DFT results

defect chalcopyrite mercury gallium sulfide (#82) / PET-OMAD-S (machine-learned potential) / cell volume per atom: 22.2 Å3/atom; vs measured: volume 22.21 Å³/atom (diffraction)
MoVC$_2$ (#164) / rSCAN / cell volume per atom: 9.9 Å3/atom
NaCl-type lanthanum monosulphide, +1% biaxial strain in the (001) plane / GGA-PBEsol / cell volume per atom: 24.9 Å3/atom; vs measured: unstrained LaS (Fm-3m): volume 24.24 Å³/atom (diffraction)
tetragonal lanthanum carbide, +2% biaxial strain in the (001) plane / GGA-PBEsol / cell volume per atom: 17.1 Å3/atom; vs measured: unstrained LaC2 (I4/mmm): volume 16.95 Å³/atom (diffraction)
V2AlC MAX phase (P63/mmc), at 12 GPa / PET-MAD-S 1.6 (machine-learned potential) / cell volume per atom: 11.1 Å3/atom
B1 barium monoselenide, at 4 GPa / PET-OMat-S (machine-learned potential) / cell volume per atom: 34.1 Å3/atom; vs measured: BaSe (Fm-3m) at ambient pressure: volume 35.94 Å³/atom (diffraction)
AuInSb (#129) / SevenNet-0 (machine-learned potential) / cell volume per atom: 26.1 Å3/atom
caesium auride (CsAu) (#221), -1% biaxial strain in the (001) plane / PET-OMat-S (machine-learned potential) / cell volume per atom: 41.2 Å3/atom; vs measured: unstrained CsAu (Pm-3m): volume 38.60 Å³/atom (293 K, diffraction)
LiPdAl$_2$ (#225) / GGA-PBEsol / cell volume per atom: 13.8 Å3/atom; vs measured: volume 13.81 Å³/atom (diffraction)
Pb$_2$SnSTe$_2$ (#164) / GGA-PBEsol / cell volume per atom: 29.9 Å3/atom
RuIrCuAg (#99) / r2SCAN meta-GGA / cell volume per atom: 14.2 Å3/atom
CdZnS$_2$ (#156) / GGA-PBEsol / cell volume per atom: 21.8 Å3/atom
Li2BrCl (P4/mmm) / GGA-PBE / cell volume per atom: 19.1 Å3/atom
KBiS2 (R-3m) / GGA-PBE / cell volume per atom: 27.8 Å3/atom; vs measured: volume 27.18 Å³/atom (293 K, diffraction)
tin(IV) oxide (SnO$_2$) (#164) / r2SCAN+D3(BJ) / cell volume per atom: 13.2 Å3/atom; vs measured: SnO2 (P42/mnm): volume 11.92 Å³/atom (diffraction)
rock-salt scandium monosulphide (#225) / vdW-DF-C09 / cell volume per atom: 17.2 Å3/atom; vs measured: volume 17.23 Å³/atom (diffraction)